Simulation summary

r2SCAN predicts that Mn9As3Te4 (I-4m2, No. 119) has an average volume per atom of 24.8 Å³ per atom.
r2SCAN gives Sr3AlO4Cl (P4/ncc, No. 130) (spin-paired calculation) an average volume per atom of 16.7 Å³ per atom.
r2SCAN+rVV10 predicts that InSb2S4I (C2/m, No. 12) has an average volume per atom of 25.5 Å³ per atom.
r2SCAN+rVV10 gives BiRhTe (P213) an average volume per atom of 23.3 Å³ per atom.
r2SCAN predicts that MgCd2Sb2 (P42/nmc, No. 137) has an average volume per atom of 30.4 Å³ per atom.
r2SCAN gives SrPb3O (P4/nmm) an average volume per atom of 26.2 Å³ per atom.
r2SCAN+rVV10 predicts that CuPdSe2Cl (Pnma, No. 62) has an average volume per atom of 19.8 Å³ per atom.
r2SCAN gives AcCoO3 (Pm-3m, No. 221) an average volume per atom of 12.2 Å³ per atom.
r2SCAN+rVV10 gives Pd2S3 (Pmmn) an average volume per atom of 21.2 Å³ per atom.
HSE06 gives SrGeO3 (Pm-3m, No. 221) an average volume per atom of 10.9 Å³ per atom. When SrGeO3 (C2/c) is measured, the volume is 15.91 Å³/atom (293 K, diffraction).
r2SCAN predicts that LiBa4Ge2ON5 (P-1) has an average volume per atom of 18.3 Å³ per atom.
r2SCAN+rVV10 gives AgInSe2 (R-3m, No. 166) an average volume per atom of 22.2 Å³ per atom. As measured, AgInSe2 (I-42d) has a volume of 27.00 Å³/atom (diffraction).
r2SCAN+rVV10 gives KMgH3 (Pm-3m, No. 221) an average volume per atom of 12.6 Å³ per atom. In the lab, it shows a volume of 13.04 Å³/atom (diffraction).
PBEsol predicts that MgVN2 (R-3m, No. 166) has an average volume per atom of 9.0 Å³ per atom.
r2SCAN predicts that NaCa2C6S2 (P21/m, No. 11) has an average volume per atom of 15.3 Å³ per atom.
r2SCAN gives Ca3La7Ce3N13 (R3, No. 146) an average volume per atom of 17.3 Å³ per atom.
r2SCAN predicts that CuBe2BSe4 (I-42m, No. 121) has an average volume per atom of 17.0 Å³ per atom.
r2SCAN+rVV10 gives Zn4Sb2Te3 (P-4) an average volume per atom of 29.6 Å³ per atom.
r2SCAN predicts that Ba3Bi2TeO9 (P-3c1, No. 165) has an average volume per atom of 16.5 Å³ per atom. Measurements on it find a volume of 16.41 Å³/atom (diffraction).
r2SCAN predicts that Os2B (P63/mmc, No. 194) has an average volume per atom of 11.6 Å³ per atom.
r2SCAN+rVV10 gives RbNaIn2Te4 (P4/mcc, No. 124) an average volume per atom of 33.2 Å³ per atom.
r2SCAN+rVV10 gives Ag2CuVO4 (I-4, No. 82) an average volume per atom of 13.4 Å³ per atom.
PBEsol predicts that IrGaGe (P4mm, No. 99) has an average volume per atom of 16.1 Å³ per atom.
r2SCAN gives Ni2Te3O8 (C2/c, No. 15) an average volume per atom of 14.1 Å³ per atom.